Simulation summary

β-tungsten monoboride (#63), uniaxial ε_[001] = +1%, ε⊥ = 0 by r²SCAN → mean distance to the nearest neighbour 2.104 Å, shortest distance from W to its first shell of neighbours 2.331 Å, longest distance from W to its first shell of neighbours 2.487 Å
GaAlN2 (P4/mmm), -3% uniaxial strain along [100] by N12 → energy relative to the unstrained cell 13.08 meV/atom, uniaxial stress, positive in tension -16.53 GPa
Ca2HfZrSbP3 (Pm), -1% biaxial strain in the (001) plane by r2SCAN+SOC → density of states within about 0.2 eV of the Fermi level 0.148 states/eV per atom
Ge2BiSbSe5 (Cm) by r²SCAN → lowest optical phonon at the zone centre (negative if imaginary) -75.18 cm⁻¹
BaSrCaWO6 (I-4) by r²SCAN (remark: doubtful) → hole mass (harmonic mean over directions) 3.669 m_e
monoclinic Y2O3 (C2/m), +2.25% uniaxial strain along [100] by HSE06 → longest distance from Y to its first shell of neighbours 2.776 Å, mean transverse strain -0.613 %
HfTaGa (Fmmm) by PBEsol → phonon-limited resistivity at 300 K 29.4 μΩ cm
CdZn3S2Se2 (Pm) by PBEsol → volume 22.1 Å³/atom
alpha-silver gallate by HSE06 → calculated band gap 2.06 eV; vs experiment: band gap = 2.5 eV (3-layer polytype, powder, diffuse reflectance)
MnP4Ru (#10) by PBEsol → longitudinal speed of sound in a polycrystal 7.922 km/s, transverse speed of sound in a polycrystal 4.775 km/s, elastic Debye temperature 658.2 K
LiPdSnY (#216) by PBEsol (remark: without LO-TO splitting) → top optical phonon 340 cm-1
Al2SiTe (#122), strained +0.75% in shear between [001] and [100] by PBEsol → lowest optical phonon at the zone centre (negative if imaginary) 69.33 cm⁻¹
nickel monoxide (NiO) (#166), [1-100] axis strained uniaxially by -3% by PBEsol → highest zone-centre vibration of the computed cell 430.7 cm⁻¹, largest spin moment on one atom 1.297 μB, energy relative to the unstrained cell 4.316 meV/atom, uniaxial stress, positive in tension -5.189 GPa; vs experiment: unstrained NiO (rhombohedral, R-3m): ordered moment = 2 μB (for Ni, neutron diffraction)
MgAg4Sn (F-43m) by r²SCAN → lowest optical phonon at the zone centre (negative if imaginary) -47.39 cm⁻¹
cubic perovskite CsYbCl3 (Pm-3m), +0.8% uniaxial strain along [110] by PBEsol → density 4.605 g/cm³, mean transverse strain -0.244 %
stannous sulfide (SnS) (#62), [001] axis strained uniaxially by -1.2% by optB86b-vdW → volume 24.2 Å³/atom; vs experiment: unstrained SnS (Pnma): volume = 24.31 Å³/atom (diffraction)
Co3Ni (#221), P = 6 GPa by r²SCAN → net moment 1.55 μB/atom
Bi8S9Te3 (#6) by vdW-DF2 → volume 31.9 Å³/atom
BeS2Zn (#115), P = 3 GPa by GW (G0W0 from PBE) → calculated smallest direct gap 4.358 eV
MoSiV (#46) by PBEsol → lowest optical phonon at the zone centre (negative if imaginary) 146.5 cm⁻¹, electron-phonon coupling constant λ 0.600, electrons' mean free path at 300 K 2.652 nm
Ag3Al5 (#42) by PET-OMAD-S (machine-learned potential) (remark: without LO-TO splitting) → top optical phonon 304 cm-1
hafnium digermanide (HfGe2) (#180) by r2SCAN+SOC → density of states within about 0.2 eV of the Fermi level 0.343 states/eV per atom
Ga3In2P4Sb (#8) by r²SCAN (remark: without LO-TO splitting) → top optical phonon 363 cm-1
BaBiFMg (#129) by PBEsol → elastic constant C33 45.13 GPa, elastic constant C44 28.67 GPa, Poisson's ratio (Hill average) 0.251, longitudinal speed of sound in a polycrystal 3.378 km/s, transverse speed of sound in a polycrystal 1.948 km/s, elastic Debye temperature 217.1 K
RhAl2 (Cmcm) by PBEsol+DMFT → largest lasting moment of a d shell in the paramagnet 0.024 μB, largest instantaneous moment of a d shell 1.125 μB, mass enhancement of the quasiparticles 1.041
AgZnZr2 (#123) by rev-vdW-DF2 → volume 18.9 Å³/atom
BaCdSr2 (#139) by r²SCAN (remark: without LO-TO splitting) → top optical phonon 102 cm-1
Al3AsP2 (#44), (001)-plane biaxial strain: -0.8% by r²SCAN → longest distance from Al to its first shell of neighbours 2.445 Å, strain normal to the (001) plane 0.769 %
Al2Co3Ti (#123) by PET-OMat-S (machine-learned potential) → volume 12.2 Å³/atom
AsBa4ISe2 (#10) by LDA (remark: doubtful: the gap is so narrow that the bands may be inverted) → mean electron mass 0.33 m_e
Al2O5Si (#63) by r²SCAN → energy of formation -3.10 eV/atom; vs experiment: Al2O5Si (sillimanite, Pnma): formation enthalpy = -3.3526 eV/atom (298 K)
AgPoRb (#129) by PBEsol (remark: without LO-TO splitting) → top optical phonon 99 cm-1